At the DFT (PBEsol) level, cubic NaAg2AlF6 in No. 225 shows a V/N of 12.5 A^3/atom. Experimentally, unstrained MgSiO3 (R-3) has a volume of 8.75 Å³/atom (diffraction). According to DFT (r2SCAN), akimotoite (MgSiO3) (+1.5% biaxial strain parallel to (11-20)) has a V/N of 8.9 A^3/atom.